Within r2SCAN+rVV10, In3AlN2As2 [R3m] is found to have a theoretical VBM–CBM gap of 0.00 eV.
ordered In0.5Al0.5N [P3m1] (uniaxially strained by +1% along [0001]) was studied in GW (G0W0 from PBE), where its theoretical VBM–CBM gap equals 1.78 eV. Experiment gives In0.5Al0.5N (alloy, wurtzite, P63mc) an optical gap of 2.56 eV (film, sputtered on sapphire, degenerate n-type 10^20-10^21 cm-3, Burstein-Moss shifted).
A sheet of As was studied in MS2 (remark: doubtful: it relaxed to a cell whose proportions differ from the given one's by over 8%), where its theoretical VBM–CBM gap equals 1.05 eV.
ordered Hf0.5Zr0.5O2 [Cmmm] was studied in DFT (LDA), where its theoretical VBM–CBM gap equals 3.73 eV.
Within HSE06@PBE, a 2D sheet of ordered MoS1.5Se0.5 is found to have a theoretical VBM–CBM gap of 2.26 eV.
HfPtSi2 [Pmc2_1] (-1.2% equibiaxial strain in (010)) was studied in PBE+SOC, where its theoretical VBM–CBM gap equals 0.00 eV.
rutile GeO2 [P4_2/mnm] was studied in GW (G0W0 from PBE), where its theoretical VBM–CBM gap equals 4.23 eV. In the lab, it shows a band gap of 4.68 eV (rutile, 10 K, optical absorption).
Within PBE0@PBE, ordered Sn0.0625Si0.4375Ge0.5 [P-4m2] (at a pressure of 4 GPa) is found to have a theoretical VBM–CBM gap of 1.33 eV.
Within DFT-PBE, Cs2Pb2Cl3I3 [Pmm2] (at a pressure of 0.5 GPa) is found to have a theoretical VBM–CBM gap of 1.80 eV.
Within hybrid DFT (HSE06), SbB3N4 [Pmm2] (at a pressure of 1.5 GPa) is found to have a theoretical VBM–CBM gap of 0.00 eV.
Within r2SCAN+D3(BJ)-ATM+SOC, Li2ZrTeO6 [R3] (+1.6% biaxial strain in the (0001) plane) is found to have a theoretical VBM–CBM gap of 3.71 eV. Experiment gives unstrained Li2ZrTeO6 (R3) a band gap of 4.06 eV.
layered hexagonal AlN (initial space group P63/mmc) was studied in HSE06+D3(BJ), where its theoretical VBM–CBM gap equals 4.69 eV. When AlN (hexagonal) is measured, the band gap is 6.2 eV (300 K, direct).
Within PBEsol+SOC, GaAl2N2Sb [P3m1] is found to have a theoretical VBM–CBM gap of 0.00 eV.
Ca2WMoO8 [C2] (+1% equibiaxial strain in (010)) was studied in HSE06@PBE, where its theoretical VBM–CBM gap equals 5.09 eV.
InGaAl2P4 [P1] was studied in DFT-PBEsol, where its theoretical VBM–CBM gap equals 1.20 eV.
Within optB88-vdW, NbZrSn2O8 [P-4m2] (on the lattice of NbZrTi2O8) is found to have a theoretical VBM–CBM gap of 0.00 eV.